Simulation summary

Compound, Symmetry, Case, experimental value, Functional, Remark, Result
SnCdMgS₃, "P3m1, #156", +1% biaxial strain in the (11-20) plane, -, PBEsol, -, average volume per atom 20.6 Å^3/atom
Ga₄Mg, "I4/m, #87", -, -, HSE06, -, mean density of states in a window of roughly ±0.2 eV centred on E_F 0.324 states/eV per atom
CaSrBa₂O₄, "P2/m, #10", +1.8% shear strain between [100] and [010], -, MS1, -, theoretical band-gap energy 2.87 eV
Ta₂CaSr₃O₉, "P-3m1, #164", -, -, HSE06+BSE, -, binding energy E_b of the lowest-energy direct exciton 0.658 eV; refractive index at λ = 589 nm from the Bethe–Salpeter equation 2.133
CaSn2S3, P-3m1, -, -, HSE06, -, theoretical band-gap energy 0.90 eV
SbNTe, P21/c, -, -, HSE06+D3(BJ), -, average volume per atom 32.5 Å^3/atom
KTaO3, R-3, -, "KTaO3 (phase not stated): highest zone-centre phonon 837 cm⁻¹ (12 K, LO4 mode, infrared)", MACE-MPA-0 (machine-learned potential), without LO-TO splitting, highest phonon wavenumber at q = 0 (without LO–TO splitting) 761 1/cm
Pd₃CdMgSi, "R3m, #160", -, -, HSE06, -, average volume per atom 16.2 Å^3/atom
3C-AlN, -, +1.5% uniaxial strain along [001], "AlN (F-43m): smallest direct gap 5.93 eV (film, spectroscopic ellipsometry)", GW (G0W0@HSE06), -, theoretical lowest direct bandgap 6.407 eV
NiZr₂P, "Amm2, #38", -, -, AM05, -, formation energy per atom -1.07 eV/atom
Ag₂Mg₂Ca, "I4/mmm, #139", -, -, HSE06, -, average volume per atom 23.9 Å^3/atom
WV, Pm-3m, -, -, PET-OMat-S (machine-learned potential), -, average volume per atom 14.7 Å^3/atom
PbCdAs₂, "P-4m2, #115", -, -, r²SCAN, -, bulk modulus B_0 49 GPa
Zn₃MgS₄, "Pm, #6", -, -, PBEsol, -, average volume per atom 20.0 Å^3/atom
InSc₂Y₃N₆, "C2/m, #12", -, -, TM, -, formation energy per atom -1.52 eV/atom
Nb₂MgS₆, "C2/m, #12", -, -, MS0, -, CBM effective mass 1.00 m_0